First-principles data

| Compound | Space group | Case | Functional | Remark | Result | observed |
|---|---|---|---|---|---|---|
| TiC | Fm-3m | on the lattice of VC | rev-vdW-DF2 | - | DOS within ~0.2 eV of E_F 0.134 states/eV per atom | - |
| epsilon-Ag₃Sn | Pmmn | +4.5% biaxial strain in the (010) plane, other dimensions held | LDA | - | DOS within ~0.2 eV of E_F 0.289 states/eV per atom | - |
| CN₃Ti₄ | C2/m | +0.75% biaxial strain in the (001) plane | r2SCAN | - | DOS within ~0.2 eV of E_F 0.368 states/eV per atom; strain energy E_s 1.926 meV per atom; ⟨σ_∥⟩ (tension positive) 4.604 GPa | - |
| vanadium niobium nitride (VNbN) | P3m1 | - | PBE | - | DOS within ~0.2 eV of E_F 0.480 states/eV per atom; Fermi-surface average of v_F 4.549 10⁵ m/s | - |
| Hf2Ni2GeSi3 | Pm | +2% uniaxial strain along [100], other dimensions held | PBE | - | DOS within ~0.2 eV of E_F 0.514 states/eV per atom; strain energy E_s 4.306 meV per atom; uniaxial stress (tension positive) 3.972 GPa | - |
| Na-Ag compound NaAg | Fd-3m | on the lattice of NaIn | PBEsol | - | DOS within ~0.2 eV of E_F 0.338 states/eV per atom; Fermi-surface average of v_F 8.381 10⁵ m/s | - |
| CoCuGa6 | P-6m2 | - | PBEsol | doubtful | DOS within ~0.2 eV of E_F 0.433 states/eV per atom | - |
| PdPtSe₂Te₂ | Pm | at 0.5 GPa | r2SCAN | - | DOS within ~0.2 eV of E_F 0.381 states/eV per atom | - |
| platinum zinc silicide (Pt₆ZnSi) | P4/mmm | - | PBE | - | DOS within ~0.2 eV of E_F 0.650 states/eV per atom | - |
| manganese rhodium nitride (Mn₃RhN) | Pm-3m | - | PBE | - | DOS within ~0.2 eV of E_F 1.382 states/eV per atom | - |
| D022 Al₃Nb | I4/mmm | +1.5% biaxial strain in the (001) plane | PBE | - | DOS within ~0.2 eV of E_F 0.136 states/eV per atom | - |
| Fe-Pt-Ni compound Fe₂PtNi | Pmm2 | - | PBEsol | - | DOS within ~0.2 eV of E_F 0.869 states/eV per atom; Fermi-surface average of v_F 3.012 10⁵ m/s; degree of spin polarisation around E_F -52.82 %; largest local spin magnetic moment μ_spin 2.711 μB | - |
| AgClNP | R3m | - | PBE | - | DOS within ~0.2 eV of E_F 0.349 states/eV per atom; Fermi-surface average of v_F 3.881 10⁵ m/s | - |
| rocksalt SbSn | - | - | PBEsol | - | DOS within ~0.2 eV of E_F 0.474 states/eV per atom; Fermi-surface average of v_F 13.11 10⁵ m/s | - |
| Ti-Cu-Al compound Ti₂CuAl | Cmmm | +2.4% uniaxial strain along [100] | r2SCAN | - | DOS within ~0.2 eV of E_F 0.987 states/eV per atom; Fermi-surface average of v_F 3.013 10⁵ m/s; strain energy E_s 2.776 meV per atom; uniaxial stress (tension positive) 2.369 GPa | - |
| titanium molybdenum nitride (TiMoN₂) | P6₃/mmc | -2% biaxial strain in the (0001) plane | PBEsol | - | DOS within ~0.2 eV of E_F 0.571 states/eV per atom | - |
| PtCoGe | F-43m | - | LDA | - | DOS within ~0.2 eV of E_F 0.554 states/eV per atom; Fermi-surface average of v_F 5.134 10⁵ m/s | - |
| A15 GaMo₃ | - | - | WC | - | DOS within ~0.2 eV of E_F 0.461 states/eV per atom | - |
| bcc V | - | - | PBEsol | - | DOS within ~0.2 eV of E_F 1.732 states/eV per atom; Fermi-surface average of v_F 4.037 10⁵ m/s | - |
| face-centered cubic Cu | - | +1.5% biaxial strain in the (110) plane | PBE | - | DOS within ~0.2 eV of E_F 0.307 states/eV per atom; Fermi-surface average of v_F 10.86 10⁵ m/s; strain energy E_s 3.706 meV per atom; ⟨σ_∥⟩ (tension positive) 3.373 GPa | - |
| CN₂NbW₂ | P-6m2 | +2.4% uniaxial strain along [0001] | TPSS | - | DOS within ~0.2 eV of E_F 0.306 states/eV per atom | - |
| CuPt-type GaSb₀.₅As₀.₅ | - | - | PBE+D2 | doubtful | DOS within ~0.2 eV of E_F 0.032 states/eV per atom | - |
| copper nickel tin selenide (Cu₂NiSnSe₄) | I-4 | - | PBE | - | DOS within ~0.2 eV of E_F 0.729 states/eV per atom | - |
| molybdenum manganese phosphide (MoMnP₂) | P-3m1 | on the lattice of CrMnP2 | PBE | - | DOS within ~0.2 eV of E_F 0.436 states/eV per atom; Fermi-surface average of v_F 4.056 10⁵ m/s; degree of spin polarisation around E_F -7.06 %; largest local spin magnetic moment μ_spin 1.379 μB | - |
| WC-type NW | - | -0.5% uniaxial strain along [1-100] | PBEsol | - | DOS within ~0.2 eV of E_F 0.496 states/eV per atom; Fermi-surface average of v_F 7.239 10⁵ m/s; strain energy E_s 0.434 meV per atom; uniaxial stress (tension positive) -2.738 GPa | - |
| vanadium tin selenide (VSn₂Se₆) | P-3m1 | +3.38% shear strain between [1-100] and [0001] | PBE+D3(BJ) | - | DOS within ~0.2 eV of E_F 0.366 states/eV per atom; degree of spin polarisation around E_F 68.99 %; largest local spin magnetic moment μ_spin 1.452 μB; strain energy E_s 0.928 meV per atom; shear stress component 0.357 GPa | - |
| B2 CuZr | - | - | PBE | doubtful | DOS within ~0.2 eV of E_F 1.208 states/eV per atom; largest local spin magnetic moment μ_spin 0.209 μB | - |
| CaZrPt4 | F-43m | on the lattice of BaZrPt4 | PBE | - | DOS within ~0.2 eV of E_F 0.588 states/eV per atom | - |
| CuCo7 | P4/mmm | - | LDA | - | DOS within ~0.2 eV of E_F 1.199 states/eV per atom; degree of spin polarisation around E_F -70.53 %; largest local spin magnetic moment μ_spin 1.646 μB | - |
| W | Im-3m | - | PBE | - | DOS within ~0.2 eV of E_F 0.446 states/eV per atom; Fermi-surface average of v_F 7.988 10⁵ m/s; G_Hill 151.2 GPa; VRH Young's modulus 390.9 GPa; elastic stiffness constant C11 528.1 GPa; elastic stiffness constant C12 207.1 GPa | shear modulus 157 GPa (polycrystal, 298 K), Young's modulus 411 GPa (isotropic), C11 523.3 GPa (single crystal, 298 K), C12 198 GPa (bcc, single crystal, 298 K) |
| barium zinc vanadium oxide (BaZnVO₄) | I4mm | - | rev-vdW-DF2 | - | DOS within ~0.2 eV of E_F 0.390 states/eV per atom | - |
| cubic NZr | - | at 8 GPa | PBEsol | - | DOS within ~0.2 eV of E_F 0.316 states/eV per atom; Fermi-surface average of v_F 10.59 10⁵ m/s; directionally averaged bare plasma frequency 9.148 eV; direction-averaged ρλ 6.429 10⁻¹⁶ Ω m² | NZr (Fm-3m): plasma energy 7.66 eV (film, 295 K, Drude-Lorentz fit to published optical spectra) |